First-principles data

LiCrBr4, isolated sheet / DFT-PBEsol / highest spin moment of any atom 2.855 Bohr magnetons
Al3GaSb3As (space group R3m) / DFT-r2SCAN / calculated maximum gap around the Fermi energy 0.627 eV / calculated highest occupied to lowest unoccupied eigenvalue gap 0.627 eV
IrGe4 (space group P3_121), Cd replacing Ge (Cd_Ge) (site 2 of 3), 1/24 substitution / GAM / DOS within ~0.4 eV of EF 0.278 states/eV per atom
MgAu2ZnAl (space group P3m1), neutral Zn on the Mg site (Zn_Mg), 30 atoms per supercell / DFT-PBEsol / DOS within ~0.4 eV of EF 0.245 states/eV per atom
W3SeS5 (space group Cm) / MACE-MPA-0+D3(BJ) (machine-learned potential) / formation energy -0.89 eV atom⁻¹
Ti2VGe2(101) surface (space group P4/mbm), film 10.8 angstroms in thickness / DFT-r2SCAN / vacuum work function 4.07 eV
CaMgIn (space group P4/nmm) / r2SCAN-L (remark: doubtful) / DOS within ~0.2 eV of EF 0.437 states/eV per atom
ZrTaAg (space group P4/nmm) / PET-OMat-S (machine-learned potential) / mean atomic volume 19.5 Å^3/atom
BiTaO4 (space group P-1), Co replacing Ta (Co_Ta) (site 1 of 2), 1/4 substitution / DFT-HSE06 / calculated maximum gap around the Fermi energy 1.267 eV / calculated highest occupied to lowest unoccupied eigenvalue gap 1.267 eV / total spin moment ms of the cell 2 Bohr magnetons / highest spin moment of any atom 0.974 Bohr magnetons [expt.: undoped BiTaO4 (P-1): band gap = 2.77 eV (powder, UV-visible diffuse reflectance)]
Ir2RhAl8 (space group Immm) / SOGGA (remark: doubtful: it includes the strain energy of another functional's geometry) / formation energy -0.60 eV atom⁻¹
NaGdSe2(11-20) surface (space group R-3m), film 8.3 angstroms in thickness / DFT-PBEsol / CBM depth below vacuum 3.65 eV
InNiF6 (space group R-3), Pb substituting for In, 1 in 4 / DFT-r2SCAN / unit-cell parameter a 5.079 Å / unit-cell edge length c 13.86 Å / ⟨d⟩ from the doped site to its 6 NNs 2.079 Å / per-atom volume change ΔV/V0 1.029 %